BaMn2P2 in I4/mmm by LAK => ΔE_f -1.00 eV atom⁻¹
magnetite (Fe3O4) in Fd-3m by revPBE => stiffness matrix element C33 218 GPa, stiffness matrix element C44 57.9 GPa, stiffness matrix element C66 57.9 GPa; vs observed: C44 97 GPa (spinel, 298 K)
chalcopyrite ZnSiAs2 in I-42d, tetragonal by DFT-LDA (remark: of the electrons alone, at long wavelengths) => optical index n 3.60, birefringence Δn 0.0432; vs observed: refractive index 3.1 (experimental value quoted from a compilation)
thenardite-type Cd2SiO4 by r2SCANh => isotropic shear modulus 47.0 GPa, isotropic modulus of elasticity E 126 GPa, polycrystalline Poisson's ratio ν 0.342, stiffness matrix element C11 200 GPa, stiffness matrix element C12 70.0 GPa, stiffness matrix element C13 140 GPa
orthopyroxene MnGeO3 by DFT (PBE) => Mn spin moment 4.06 Bohr magnetons; vs observed: ordered moment 4.37 μB (orthopyroxene (enstatite type), for Mn, 1.1 K, first Mn sublattice, neutron diffraction)
rock salt SrSe in Fm-3m, cubic by DFT (PBE) => V/N 31.2 Å³/atom; vs observed: volume 30.23 Å³/atom (diffraction)
bcc Mo by vdW-DF-cx => stiffness matrix element C33 490 GPa, stiffness matrix element C44 107 GPa, stiffness matrix element C66 107 GPa; vs observed: C44 110 GPa (bcc)
Ba(N3)2 in P21/m by PBE+D3 => ΔE_f -0.24 eV atom⁻¹; vs observed: formation enthalpy -22 kJ/mol
monoclinic CdSiO3 by DFT-LDA => computed minimum direct band gap 2.77 eV; vs observed: band gap 5.1 eV (powder, 10 K, synchrotron UV-VUV luminescence excitation edge)
perite PbBiO2Cl by hybrid DFT (HSE06) => ΔE_f -1.25 eV atom⁻¹
alpha-As2Te3 by r2SCANh => ΔE_f 0.01 eV atom⁻¹; vs observed: formation enthalpy -37.7 kJ/mol, or -0.0781 eV/atom (monoclinic, 298.15 K)
fluorite-type AuIn2 by SCAN => K_0 84 GPa
YB4 in P4/mbm, tetragonal by revPBE+D3 => unit cell dimension a 7.031 Å, lattice parameter c 3.976 Å; vs observed: a = 7.111, c = 4.017 Å
BaSi2O5 in Pnma, orthorhombic by r2SCAN+D4 => ΔE_f -3.21 eV atom⁻¹; vs observed: formation enthalpy -585.5 kcal/mol (298 K)
RbTiO(AsO4) in Pna21 by DFT (PBEsol) => ΔE_f -2.20 eV atom⁻¹
CrF3 in R-3c, rhombohedral by PBE+D3 (remark: D3 may have made this false; in its own antiferromagnetic order) => total magnetic moment per atom 0.00 μ_B/atom
LuPd3 in Pm-3m, cubic by DFT (r2SCAN) => ΔE_f -0.89 eV atom⁻¹
euclase (BeAlSiO4(OH)) by r2SCAN0 => stiffness matrix element C33 343 GPa, stiffness matrix element C44 115 GPa, stiffness matrix element C66 87.2 GPa
VCo3 in P63/mmc, hexagonal by BEEF-vdW => ΔE_f -0.12 eV atom⁻¹
Dy3Ga5O12 garnet by revPBE+D3 (remark: of the electrons alone, at long wavelengths) => optical index n 2.04, birefringence Δn 0.000
ErCl3 in C2/m, monoclinic by SCAN => ΔE_f -2.61 eV atom⁻¹; vs observed: formation enthalpy -229.1 kcal/mol (298 K)
CaCuP2O7 in P21/c, monoclinic by HSE06+D3 => Cu spin moment 0.79 Bohr magnetons
rock salt SrS in Fm-3m, cubic by DFT (r2SCAN) => ΔE_f -2.48 eV atom⁻¹; vs observed: formation enthalpy -468.6 kJ/mol (B1, 298 K)
wurtzite CdS in P63mc, hexagonal, on the r2SCAN+rVV10 structure by HISS => computed E_gap 2.70 eV; vs observed: band gap 2.4 eV (greenockite)